Computed values

## Ca3GeO (Imma)
HSEsol+SOC results
computed energy band gap: 0.5 eV
experiment: optical gap 0.8 eV (from a Tauc plot for a direct gap, at room temperature, by diffuse reflectance, on a pressed powder)

## Mg4Cu3In (P4/mmm)
PET-OMAD-S (machine-learned potential) results
remark: doubtful: it relaxed to a cell whose proportions differ from the given one's by over 8%
E_form: -0.1 eV atom⁻¹

## Sn₂CdPb₂S₅ (R3̄m)
r2SCANh results
mean atomic volume: 24 Å³ per atom

## stannite SnCdCu₂S₄ (I4̄2m)
PBEsol+D3(BJ) results
lowest zone-centre optic mode frequency (negative when imaginary): 54.72 cm⁻¹

## InV₂ (I4/mmm)
DFT-HSE06 results
bulk modulus: 150 GPa

## TaSnTiS₆ (P3m1)
rVV10 results
cell length a: 3.533 Å
length of lattice vector c: 17.53 Å
density: 4.731 g/cm³
average nearest-neighbor distance ⟨dNN⟩: 2.518 Å

## MgAgInSn (P3m1)
DFT-PBEsol results
ρ0λ averaged over transport directions: 16.02 10⁻¹⁶ Ω m²
ρ0λ within the basal plane: 15.32 10⁻¹⁶ Ω m²
ρ0λ along c: 17.63 10⁻¹⁶ Ω m²
Poisson's ratio (Hill): 0.343
polycrystalline longitudinal elastic wave velocity vl: 3.456 km/s
speed of sound (shear waves, polycrystal): 1.688 km/s

## Ta2O5 (Pmmn), +1.6% biaxial strain in the (100) plane
DFT-r2SCAN results
cell length a: 3.790 Å
length of lattice vector b: 13.21 Å
length of lattice vector c: 3.938 Å
density: 7.441 g/cm³
average nearest-neighbor distance ⟨dNN⟩: 1.890 Å
longest O bond length in the first coordination shell: 2.240 Å
experiment: unstrained Ta2O5 (phase not stated): density 8.2 g/cm³ (given as specific gravity)

## Ti₂W₂S₇Se (P3m1), +1.5% biaxial strain in the (0001) plane
HSE06+D3(BJ) results
computed energy band gap: 0.0 eV

## Pt5Pd3 (R-3m)
EAM (force field) results
mean atomic volume: 15 Å³ per atom

## Hf2PtS5Se (P3m1), +2% uniaxial strain along [1-100], other dimensions held
HSE06+D3(BJ) results
computed minimum direct energy gap: 1.925 eV
E_strain: 4.392 meV/atom
longitudinal stress in uniaxial tension (+) or compression (−): 3.419 GPa

## theta-Al2Cu (I4/mcm)
OFR2 results
computed energy band gap: 0.0 eV
experiment: band gap 0 eV (Al2Cu type, a metal, no gap)

## Ru₃As₇P₅ (P1)
PBE0 results
computed minimum direct energy gap: 2.361 eV

## Hf₃S₄Se₂ (P3m1)
HSE06+D3(BJ) results
computed minimum direct energy gap: 2.249 eV

## SnZnTi₆ (Pm3̄)
DFT-r2SCAN results
bulk resistivity at room temperature: 86 uOhm cm

## HRhSe₂ (Pmn2₁), on the lattice of HRhS2
HSE12 results
computed minimum direct energy gap: 1.070 eV